Computed values

When In₃BiO₇ in Cmcm, orthorhombic is calculated with r²SCAN, the ΔEf is -1.45 eV per atom.
When Cu₃WAs₂ in P4̄m2, tetragonal is calculated with MS-B86bl, the mean density of states in a window of roughly ±0.2 eV centred on EF is 0.295 states/eV per atom.
When Ta₃PtB₄ in Pmmm, orthorhombic is calculated with PET-OMat-S (machine-learned potential), the lowest optical phonon frequency at Γ (imaginary shown as negative) is 101.0 cm⁻¹.
When MoRh₂Zn in P4/mmm, tetragonal is calculated with HISS, the lowest optical phonon frequency at Γ (imaginary shown as negative) is 140.9 cm⁻¹.
When ordered In₀.₄Ga₀.₆P₀.₂As₀.₈ in R3m, rhombohedral is calculated with HSE06, the average electron effective mass is 0.05 m₀.
We ran HSE06 on K₂FeGeTe₄ in I4̄2m, tetragonal (+0.5% [001] uniaxial strain) and found that its average volume per atom is 33.4 Å³ per atom.
When MgTaNi₂ in Fm3̄m, cubic is calculated with PBEsol, the elastic tensor component C44 is 86.78 GPa, the Poisson's ratio (Hill) is 0.326, the longitudinal sound speed in the polycrystalline material is 5.144 km s⁻¹, the polycrystalline shear wave velocity is 2.613 km s⁻¹ and the Debye temperature derived from elastic moduli is 365.0 K.
Experimentally, SiS2 (I-42d) has a volume of 21.34 Å³/atom (diffraction). When SiS₂ (silicon disulfide) in Pnnm, orthorhombic is calculated with optB88-vdW, the average volume per atom is 17.7 Å³ per atom.
When ordered Zr₂Se₀.₅S₀.₅ in P6̄m2, hexagonal is calculated with PBEsol, the shear modulus (VRH average) is 61.21 GPa, the modulus of elasticity (Hill average) is 157.3 GPa, the elastic tensor component C11 is 172.8 GPa, the elastic tensor component C12 is 81.11 GPa, the elastic tensor component C13 is 88.61 GPa and the elastic tensor component C33 is 255.7 GPa.
We ran PET-MAD-S 1.6 (machine-learned potential) on CdBe4Te5 in I-4m2 and found that its bulk modulus K is 51 GPa.
We ran MS2 on HfTe2 in P63mc and found that its mean density of states in a window of roughly ±0.2 eV centred on EF is 0.262 states/eV per atom.
When InSnSb in P6₃mc, hexagonal (+2.4% [0001] uniaxial strain) is calculated with r²SCAN, the mean transverse strain ε_trans is -0.708 %.
When CdZn₂S₂Te in Imm2, orthorhombic is calculated with PBEsol, the ΔEf is -0.59 eV per atom.
We ran PBEsol on Ca₂PF in Pmmn, orthorhombic (+3% (001) biaxial strain) and found that its lowest optical phonon frequency at Γ (imaginary shown as negative) is 86.59 cm⁻¹.
In experiments on TiO2 (Pbcn), the band gap is 3.18 eV (powder, nanostructure, valence-loss EELS and UV-VIS diffuse reflectance). We ran HSE06 on alpha-PbO2-type titania and found that its calculated Eg is 4.19 eV.
When Ba₃SrTa₂Se₉ in P3̄m1, trigonal is calculated with MACE-MPA-0 (machine-learned potential) (remark: without LO-TO splitting), the ω_max(Γ) is 254 cm⁻¹.
We ran PBEsol on CsRbZn2Bi2 in P4mm and found that its lowest optical phonon frequency at Γ (imaginary shown as negative) is 32.39 cm⁻¹.
We ran BEEF-vdW on YGaO₂S in P4mm, tetragonal and found that its average volume per atom is 16.0 Å³ per atom.
We ran r2SCAN+D3(BJ) on SiBiTe₃ in R3̄, rhombohedral and found that its average electron effective mass is 0.15 m₀.
We ran r2SCAN0 on Ba2ScNaO4 in P4/mmm and found that its calculated Eg is 2.81 eV.
As measured, Y2O3 (bixbyite, Ia-3) has a band gap of 5.5 eV. We ran HSE12 on A-type Y2O3 in P-3m1 and found that its calculated Eg is 6.24 eV.
We ran OFR2 on VWMoRu in F4̄3m, cubic and found that its average volume per atom is 14.5 Å³ per atom.
When Mg2YBiO6 in R3 is calculated with r2SCAN+rVV10, the average electron effective mass is 0.53 m₀.
When RbTlI₂ in R3m, rhombohedral is calculated with HSE06+BSE, the index of refraction n at a wavelength of 589 nm accounting for electron-hole attraction is 2.273.